{"formula": "ordered Ga0.75Al0.25N(11-20) surface", "sg": "P3m1, No. 156", "case": "8.0 Å thick film", "xc": "HSE06@PBE", "calculated band gap [eV]": 3.02, "measured": "Ga0.75Al0.25N (alloy): optical gap 4.2 eV (film, nanostructure, 10 K, approximate absorption edge, waveguide layer in GaN quantum dot heterostructure, photoluminescence excitation)"}
{"formula": "ordered In0.5Al1.5O3", "sg": "R3, No. 146", "xc": "PBE", "calculated band gap [eV]": 3.94}
{"formula": "AlTaO4(110) surface", "sg": "I4_1md, No. 109", "case": "4.6 Å thick film", "xc": "HSE06@PBE", "calculated band gap [eV]": 5.67}
{"formula": "ordered AuBr0.75Cl0.25", "sg": "Imm2, No. 44", "xc": "HSE06", "calculated band gap [eV]": 2.50}
{"formula": "ordered AlP0.4As0.6(010) surface", "sg": "Cm, No. 8", "case": "5.9 Å thick film", "xc": "HSE03", "calculated band gap [eV]": 0.75}
{"formula": "zinc-blende SiGe", "sg": "F-43m", "xc": "PBE0@PBE", "calculated band gap [eV]": 1.71, "measured": "Si0.5Ge0.5 (alloy, amorphous): optical gap 1.43 eV (film, hydrogenated a-Si,Ge:H, about 50 at.% Ge, magnetron sputtered, Tauc plot)"}
{"formula": "Mg2Cd4SeTe5", "sg": "Cm, No. 8", "xc": "HSE06@PBE", "calculated band gap [eV]": 1.81}
{"formula": "AuInSn2", "sg": "P4/mmm, No. 123", "xc": "PBEsol", "calculated band gap [eV]": 0.00}
{"formula": "ordered TiSn0.5Si0.5O4", "sg": "I-4m2, No. 119", "xc": "HSEsol", "calculated band gap [eV]": 3.74}
{"formula": "In2GaAl3P3As3(010) surface", "sg": "Cm, No. 8", "case": "6.1 Å thick film", "xc": "HSE06", "calculated band gap [eV]": 1.19}
{"formula": "Ru2SnSeS2(010) surface", "sg": "Pc, No. 7", "case": "6.0 Å thick film", "xc": "PBEsol", "calculated band gap [eV]": 0.00}
{"formula": "CsCl-type RbBr", "xc": "HSE06", "calculated band gap [eV]": 5.40, "measured": "RbBr (rock salt, Fm-3m): band gap 7.2 eV (mostly low-temperature values)"}
{"formula": "SrCd2P2(0001) surface", "sg": "P-3m1, No. 164", "case": "14.6 Å thick film", "xc": "PBE", "calculated band gap [eV]": 0.70, "measured": "SrCd2P2 (P-3m1): band gap 1.29 eV (a direct gap, at 298 K, by photoluminescence, on a powder)"}
{"formula": "ordered GaP0.5As0.5(11-20) surface", "sg": "P3m1, No. 156", "case": "3.9 Å thick film", "xc": "HSE06@PBE", "calculated band gap [eV]": 2.58, "measured": "bulk GaP0.5As0.5 (alloy, F-43m): band gap 2.05 eV"}
{"formula": "Ga2AlNAs2(100) surface", "sg": "Imm2, No. 44", "case": "7.4 Å thick film", "xc": "MS2", "calculated band gap [eV]": 0.00}
{"formula": "GeP", "sg": "C2/m", "case": "sheet, 2 layers", "xc": "PBE0@PBE", "calculated band gap [eV]": 1.81, "measured": "bulk GeP (C2/m): band gap 0.9 eV"}
{"formula": "Nb3O8", "sg": "Cmmm, No. 65", "xc": "r2SCAN", "calculated band gap [eV]": 0.00}
{"formula": "ordered AlP0.5As0.5(11-20) surface", "sg": "R3m, No. 160", "case": "7.9 Å thick film", "xc": "PBEsol", "calculated band gap [eV]": 1.16}
{"formula": "TiFeSb4(100) surface", "sg": "I422, No. 97", "case": "10.0 Å thick film", "xc": "PBE", "calculated band gap [eV]": 0.00}
{"formula": "strontiofluorite (SrF2)", "case": "(311) facet, 5.3 Å thick film", "xc": "HSE06@PBE", "calculated band gap [eV]": 6.75}
{"formula": "Ga2AlAsSb2(010) surface", "sg": "Imm2, No. 44", "case": "8.5 Å thick film", "xc": "PBEsol", "calculated band gap [eV]": 0.63}
{"formula": "tetradymite-type Sb2SeTe2", "sg": "R-3m, No. 166", "case": "free-standing 2D crystal, 1L", "xc": "LDA", "calculated band gap [eV]": 0.59, "measured": "bulk Sb2SeTe2 (R-3m): band gap 0.34 eV (296 K, optical transmission)"}
{"formula": "InGaP2", "sg": "P3m1", "xc": "PBEsol", "calculated band gap [eV]": 0.42, "measured": "Ga0.5In0.5P (alloy, F-43m): band gap 1.9 eV (298 K, direct, random alloy (disordered Ga/In))"}
{"formula": "GaS", "sg": "R3m, No. 160", "case": "free-standing 2D crystal, 1L", "xc": "PBE+D3(BJ)", "calculated band gap [eV]": 2.56, "measured": "GaS (3-layer polytype, R3m): band gap 2.53 eV (nanostructure, optical)"}
{"formula": "Ga3P2As", "sg": "I-4m2, No. 119", "xc": "HSE06@PBE", "calculated band gap [eV]": 2.10}
{"formula": "ordered SnS0.5Se0.5(11-20) surface", "sg": "R-3m, No. 166", "case": "8.4 Å thick film", "xc": "PBE", "calculated band gap [eV]": 0.92}
{"formula": "Cu2InAlO4", "sg": "P-3m1", "xc": "HSEsol", "calculated band gap [eV]": 2.02}
{"formula": "ZnSnAs2(11-20) surface", "sg": "P3m1, No. 156", "case": "6.3 Å thick film", "xc": "HSEsol", "calculated band gap [eV]": 0.50, "measured": "bulk ZnSnAs2 (I-42d): band gap 0.7 eV"}
{"formula": "scrutinyite-type SnO2", "xc": "r2SCAN", "calculated band gap [eV]": 2.07, "measured": "SnO2 (Pbcn): band gap 3.74 eV (film, optical transmission)"}
{"formula": "MgSn2O3(010) surface", "sg": "P2_1/m, No. 11", "case": "8.0 Å thick film", "xc": "LDA", "calculated band gap [eV]": 1.40}
{"formula": "ordered InSe0.5S0.5", "sg": "P6_3mc, No. 186", "case": "free-standing 2D crystal, 1L", "xc": "LDA", "calculated band gap [eV]": 1.55}
{"formula": "ordered Ge0.25Si0.75", "sg": "P-4m2, No. 115", "xc": "optB88-vdW", "calculated band gap [eV]": 0.44}